DFT results

r2SCAN meta-GGA gives rocksalt tin arsenide a mass per unit volume of 6.762 g/cm^3, a mean nearest-neighbor separation of 2.875 angstrom, a lattice parameter along the a axis of 5.751 angstrom and a mean bond length between the Sn site and its 3 nearest neighbours of 2.875 angstrom. Measurements on it find a = 5.68 Å (rock-salt).
DFT (PBEsol) gives Pb₃ZrNb₂O₉ (lead zirconium niobium oxide) [Pm, monoclinic] a mean density of states in a window of roughly ±0.4 eV centred on E_F of 0.294 states/eV per atom.
DFT (PBEsol) predicts that Pt4SiGe3 [Pm] (+0.5% biaxial strain in the (010) plane) has a lattice parameter along the a axis of 5.737 angstrom, a lattice parameter b of 3.647 angstrom, a c of 6.087 angstrom, a mass per unit volume of 13.38 g/cm^3, a mean nearest-neighbor separation of 2.468 angstrom and a shortest Si nearest-neighbour distance of 2.403 angstrom.
DFT (PBE) gives a sheet of MoSeTe (ε_yy = +2.4%, other strain components zero, y in-plane and ⊥ shortest lattice vector) a mean nearest-neighbor separation of 2.615 angstrom, a separation of the outermost nuclei along the surface normal of 3.624 angstrom, a shortest Mo nearest-neighbour distance of 2.557 angstrom and a distance from molybdenum to the furthest atom in its first coordination sphere of 2.755 angstrom.
DFT (PBEsol) predicts that SiC [I-4m2] (+2% biaxial strain in the (001) plane, other dimensions held) has a mean density of states in a window of roughly ±0.2 eV centred on E_F of 0.243 states/eV per atom and an average in-plane stress (tensile positive) of 6.808 GPa.
DFT (PBEsol) predicts that ordered Cs₀.₅Na₀.₅HO [Pm, monoclinic] has a softest optical mode frequency at q = 0 (negative if unstable) of -213.6 1/cm.
SevenNet-0 (machine-learned potential) gives Ba2LaNbO6 [C2/m] (-2.4% biaxial strain in the (010) plane) a strain-induced change in total energy of 13.03 meV/atom and an average in-plane stress (tensile positive) of -5.406 GPa.
GW (G0W0@PBE) predicts that lithium hydroxide [P4/nmm, tetragonal] has a calculated band gap of 7.55 eV.
PET-OMat-S (machine-learned potential) predicts that LiAgFeTe₂ (lithium silver iron telluride) [C2/m, monoclinic] (remark: not the ground state) has a softest optical mode frequency at q = 0 (negative if unstable) of -42.35 1/cm.
DFT (PBEsol) predicts that cubic STO (+1.5% strain along the [111] axis, no transverse cell relaxation) has a strain-induced change in total energy of 2.467 meV/atom and an axial stress under uniaxial loading (tensile positive) of 4.829 GPa.
DFT (PBEsol) gives CsLuSn2O6 [I-42m] (remark: doubtful) a harmonic mean of the directional hole effective masses of 2.124 m_e.
DFT-LDA predicts that Zn2SSe [Cm] (+3.6% shear strain between [001] and [010]) has a calculated band gap of 1.73 eV.
revTPSS predicts that B7N6P [I-4m2] has a mean density of states in a window of roughly ±0.4 eV centred on E_F of 0.034 states/eV per atom.
CHGNet 0.3.0 (machine-learned potential) gives CsSb₂Se₆ [Fd3̄m, cubic] (3 GPa) a V/N of 30.5 Å^3/atom.
PBE+D3(BJ) gives zirconium(IV) chloride [P2/c, monoclinic] ((010) in-plane biaxial strain of +2.4%) a static dielectric constant κ of 6.0.
r2SCAN meta-GGA predicts that ordered Sr₀.₅Ca₁.₅ZnN₂ [Amm2, orthorhombic] ((001) in-plane biaxial strain of +1.5%) has a distance from strontium to the furthest atom in its first coordination sphere of 2.633 angstrom and a strain perpendicular to the (001) plane of -0.578 %.
PET-OMat-S (machine-learned potential) gives BiCa₆SbN₂ [Fm3̄m, cubic] a softest optical mode frequency at q = 0 (negative if unstable) of 77.34 1/cm.
vdW-DF predicts that PtAl4 [Ccce] has a calculated band gap of 0.00 eV.
MACE-MPA-0 (machine-learned potential) predicts that NbFeSb [F-43m] (remark: without LO-TO splitting) has an ω_max(Γ) of 215 1/cm.
RPBE gives a sheet of molybdenum diselenide an E_vac − E_CBM of 3.86 eV.
DFT (PBE) predicts that Sc₂Ru₃Pd₃C₂ (scandium ruthenium palladium carbide) [P4̄m2, tetragonal] has a mass per unit volume of 8.703 g/cm^3, a mean nearest-neighbor separation of 2.227 angstrom, a lattice parameter along the a axis of 4.111 angstrom, a c of 8.314 angstrom and a mean bond length between the Pd site and its 2 nearest neighbours of 2.071 angstrom.
optB88-vdW predicts that Pt₂AgZn intermetallic [Pmmm, orthorhombic] (remark: without LO-TO splitting) has an ω_max(Γ) of 199 1/cm.
MS2 predicts that a sheet of SnO has a calculated band gap of 3.17 eV.
DFT (PBE) gives CdMg₂AsP [Pmm2, orthorhombic] a calculated band gap of 0.00 eV.
AM05 predicts that SrGa₂TiO₆ (strontium gallium titanium oxide) [R32, rhombohedral] has an electron band mass of 1.14 m_e.
DFT (PBE) gives K3Mo2Cl9 [P63/mmc] (+3.6% biaxial strain in the (0001) plane) a net spin moment of 0.29 μ_B/atom.
DFT (PBE) gives WCo₇ intermetallic [Pmm2, orthorhombic] ((100) in-plane biaxial strain of +1%) a net spin moment of 1.11 μ_B/atom.
r2SCAN meta-GGA predicts that SnPb₂SeTe₂ [Imm2, orthorhombic] (+1.6% (010) biaxial strain, out-of-plane dimension fixed) has a calculated E_g^dir of 0.540 eV.
r2SCAN meta-GGA predicts that Mg₆SSe₅ [R3, rhombohedral] has an elastic stiffness coefficient c13 of 35.72 GPa, an elastic stiffness coefficient c33 of 78.16 GPa, an elastic stiffness coefficient c44 of 16.54 GPa, a Poisson's ratio (Voigt–Reuss–Hill average) of 0.343, a longitudinal wave velocity of the polycrystalline aggregate of 4.924 km/s and a polycrystalline shear wave velocity of 2.406 km/s.
DFT (PBEsol) predicts that rhombohedral BFO [R3c, rhombohedral] has a lattice parameter along the a axis of 5.545 angstrom, a c of 13.63 angstrom, a mass per unit volume of 8.586 g/cm^3 and a mean nearest-neighbor separation of 2.011 angstrom. In the lab, it shows a = 5.579, c = 13.872 Å (rhombohedral, ceramic, traces of Bi2Fe4O9, XRD Rietveld refinement) and a density of 8.31 g/cm³ (polycrystal, pycnometer).
rev-vdW-DF2 predicts that K2As2SnS6 [P-3] (on the lattice of Tl2As2SnS6) has a calculated E_g^dir of 1.360 eV.
HSE06 hybrid DFT predicts that ScPb₂NbO₆ (scandium lead niobium oxide) [Amm2, orthorhombic] has a calculated band gap of 3.89 eV. In the lab, ScPb2NbO6 (alloy, Pm-3m) shows a band gap of 3.2 eV (optical absorption edge).